| crystal | symmetry | system | functional | remark | result | observed |
|---|---|---|---|---|---|---|
| YNbO4 | P2/c | (010) biaxial strain, ε = +1% | GGA-PBEsol | - | V/N 12 Å^3/atom | unstrained YNbO4 (C2/c): volume = 12.36 Å³/atom (diffraction) |
| CrNbS4 | - | two-dimensional (2D) nanosheet | GGA-PBEsol | not the ground state | average DOS within approximately ±0.2 eV of the Fermi level 0.541 states/eV per atom; spin polarization near E_F 37.24 %; maximum site-projected spin moment 2.396 Bohr magnetons | - |
| Sr2TiRuO6 | I4/m | - | GGA-PBE | - | cell parameter a 5.561 Å; c 7.907 Å; ρ 5.708 g/cm³; average nearest-neighbor distance 2.105 Å; minimum first-shell distance around O 1.963 Å; longest O–X distance (X = first-shell neighbor) 1.988 Å | - |
| Ti2MoPtSi4 | Pm | - | GGA-PBE | - | average DOS within approximately ±0.2 eV of the Fermi level 0.656 states/eV per atom | - |
| tetrataenite (NiFe) | - | (001) biaxial strain, ε = -1.5% | GGA-PBEsol | - | cell parameter a 2.446 Å; c 3.583 Å; ρ 8.874 g/cm³; average nearest-neighbor distance 2.446 Å; minimum first-shell distance around Ni 2.446 Å; longest Ni–X distance (X = first-shell neighbor) 2.490 Å | unstrained NiFe (tetrataenite, P4/mmm): density = 8.28 g/cm³; unstrained NiFe (tetrataenite, tetraauricupride type, P4/mmm): a = 2.533, c = 3.582 Å (primitive tetragonal cell, Z=1) |
| Mg2Zn3O5 | Cm | +2.4% biaxial strain in the (001) plane, other dimensions held | r²SCAN | - | average nearest-neighbor distance 1.997 Å; minimum first-shell distance around O 1.988 Å; longest O–X distance (X = first-shell neighbor) 2.018 Å | - |
| rock-salt SnP | Fm-3m | - | GGA-PBEsol | - | B_0 84 GPa | - |
| ZrGeO4 | P-4m2 | - | MACE-MPA-0 (machine-learned potential) | - | V/N 11 Å^3/atom | ZrGeO4 (I41/a): volume = 10.41 Å³/atom (diffraction) |